First-principles data

In the lab, MgSiP2 (I-42d) shows a band gap of 2.03 eV (chalcopyrite, 298 K, pseudodirect, E perpendicular to c, photoconductivity). r2SCAN0 predicts that chalcopyrite magnesium silicon phosphide in I-42d has a calculated band gap of 2.80 eV.

revPBE gives BaYb2CuO5 in Pnma a calculated band gap of 0.00 eV.

When RuSb2 (Pnnm) is measured, the band gap is 0.3 eV (powder, 300 K, thermal activation of conductivity). HSE06 predicts that marcasite-type ruthenium diantimonide (using the r²SCAN-relaxed structure) has a calculated band gap of 0.49 eV.

When Fe2GeO4 (Fd-3m) is measured, the optical gap is 2.3 eV (spinel, single crystal, approximate, optical absorption edge). HSE06+D3 predicts that Fe2GeO4 in Fd-3m (remark: D3 may have made this false) has a calculated band gap of 2.20 eV.

In experiments on Rb3Sb2Br9 (P-3m1), the optical gap is 2.48 eV. HISS predicts that trigonal Rb₃Sb₂Br₉ in P-3m1 (r2SCAN+rVV10 optimized structure) has a calculated band gap of 2.54 eV.

When AgGaS2 (I-42d) is measured, the band gap is 2.76 eV (298 K). PBE0 gives chalcopyrite silver gallium sulfide in I-42d a calculated band gap of 2.91 eV.

Experimentally, Ag8GeS6 (Pna21) has a band gap of 1.39 eV (single crystal, photocurrent quantum yield spectra). CAM-B3LYP predicts that argyrodite Ag₈GeS₆ (using the r²SCAN-relaxed structure) has a calculated band gap of 4.23 eV.

Experiment gives CuAlS2 (I-42d) a band gap of 3.5 eV (chalcopyrite, direct). HSEsol gives chalcopyrite copper aluminum disulfide a calculated band gap of 3.07 eV.

In the lab, Li(H2SeO3)(HSeO3) (Pc) shows an optical gap of 4.9 eV (single crystal, 298 K, approximate value, optical absorption edge). HSE06 gives monoclinic lithium trihydrogen selenite in Pc (using the r²SCAN-relaxed structure) a calculated band gap of 5.86 eV.

BLYP predicts that monoclinic potassium triborate in P2₁/c has a calculated band gap of 5.12 eV.

MS2 gives matlockite-type strontium fluorochloride in P4/nmm a calculated band gap of 6.47 eV.

In the lab, KTiO(AsO4) (Pna21) shows an optical gap of 3.22 eV (along b, polarized transmission). r2SCAN+D4 predicts that orthorhombic potassium titanyl arsenate in Pna2₁ has a calculated band gap of 3.62 eV.

optB88-vdW gives cubic silicon pyrophosphate in Pa-3 a calculated band gap of 5.62 eV.

revPBE gives CsNbB2O6 in Pmn21 a calculated band gap of 3.92 eV.

Experiment gives Mg2Si (Fm-3m) a band gap of 0.77 eV (antifluorite, 0 K, indirect). CAM-B3LYP gives antifluorite magnesium silicide (using the r²SCAN-relaxed structure) a calculated band gap of 3.02 eV.

When Eu3S4 (I-43d) is measured, the optical gap is 1.7 eV (Th3P4 type, optical absorption edge). HISS gives Eu3S4 in I-43d (on the r2SCAN structure) a calculated band gap of 0.00 eV.